Calculated properties

formula & symmetry & system & method & atomic volume [Å^3/atom] & measured \\
\hline
BaCuPSe4 & I-4 & - & r2SCAN & 30.0 & - \\
VSn$_2$S$_6$ & R$\bar{3}$ & - & r²SCAN+D3(BJ) & 21.3 & - \\
GaAl$_3$N$_2$As$_2$ & Cm & - & r2SCAN & 15.7 & - \\
MgCdO2 & P4/nmm & - & r2SCAN & 11.4 & - \\
ZnY$_2$SiN$_4$ & I$\bar{4}$2m & - & r²SCANh & 14.0 & - \\
Co$_4$Ni$_5$In & P4/mmm & - & MACE-MPA-0 (machine-learned potential) & 11.9 & - \\
C$_{10}$H$_8$I$_2$N$_2$Pt & C2/c & - & PET-MAD-S 1.6+D3(BJ) (machine-learned potential) & 12.7 & volume = 13.24 Å³/atom (295 K, diffraction) \\
AgIn$_5$ & I4/mcm & pressurized to 3 GPa & PBEsol & 23.0 & - \\
W$_2$CoAl$_3$ & R$\bar{3}$m & - & PBEsol & 13.5 & - \\
Li$_4$OBr$_2$ & I4/mmm & ε$_{biax}$ = -1% in the (110) plane & r²SCAN-L & 14.7 & - \\
C$_2$H$_5$Cl & P2$_1$/c & - & HSE06+D3(BJ) & 10.7 & volume = 10.85 Å³/atom (100 K, diffraction) \\
LaYMn4Si4 & Cmmm & - & r²SCAN+rVV10 & 16.5 & - \\
YCdAl$_4$ & F$\bar{4}$3m & - & mBEEF & 19.7 & - \\
CrAu$_2$ & Pnma & pressurized to 3 GPa & PBEsol & 15.8 & - \\
HfZrNi$_2$Si$_4$ & P4mm & - & r2SCAN & 15.0 & - \\
TiNi$_4$Au & F$\bar{4}$3m & pressurized to 7.5 GPa & MACE-MPA-0 (machine-learned potential) & 12.3 & - \\
In$_6$S$_7$ & P2$_1$/m & ε$_{biax}$ = +1.5% in the (001) plane & r2SCAN & 23.8 & unstrained In6S7 (P21/m): volume = 22.86 Å³/atom (diffraction) \\
Ga$_3$Al$_2$As$_5$ & I$\bar{4}$m2 & +3% [100] uniaxial strain & PBEsol & 23.1 & - \\
Pd$_5$Bi & Cmme & - & PET-OMat-S (machine-learned potential) & 16.8 & - \\
Y$_2$Ni$_2$Zn & Immm & - & HSE06 & 18.5 & - \\
Ag$_5$Zn$_4$Al & P4/mmm & - & r2SCAN & 15.6 & - \\
ZnIn2GeO6 & R3 & - & SevenNet-l3i5+D3(BJ) (machine-learned potential) & 11.5 & - \\
Hf5In4Al & P4/mmm & - & HSE12s+SOC & 21.0 & - \\
Cu$_2$Al$_3$ & P$\bar{3}$m1 & +1.6% [1$\bar{1}$00] uniaxial strain & EAM (force field) & 13.8 & - \\
chalcopyrite ZnSiP2 & I-42d & -1.6% biaxial strain in the (001) plane & HSE06 & 18.8 & - \\
NOBrF$_4$ & I4cm & pressurized to 1 GPa & HSE06+D3 & 14.4 & - \\
C$_6$H$_7$N$_3$OS & P2$_1$/c & pressurized to 1 GPa & LDA & 9.1 & C6H7N3OS (P21/c) at ambient pressure: volume = 10.88 Å³/atom (293 K, diffraction) \\
KLuO$_2$ & P6$_3$/mmc & - & AM05 & 15.1 & - \\
CrMn$_2$AlB$_4$ & Pmmm & - & r2SCAN & 8.3 & - \\
SrMgS2 & Pmmn & - & MACE-MPA-0 (machine-learned potential) & 23.6 & - \\
Al4SnSiTe2 & I-4 & - & PET-OMAD-S+D3(BJ) (machine-learned potential) & 27.1 & - \\
Zn$_2$Pb$_3$S$_3$Se$_2$ & R$\bar{3}$m & - & PET-OMat-S (machine-learned potential) & 23.6 & - \\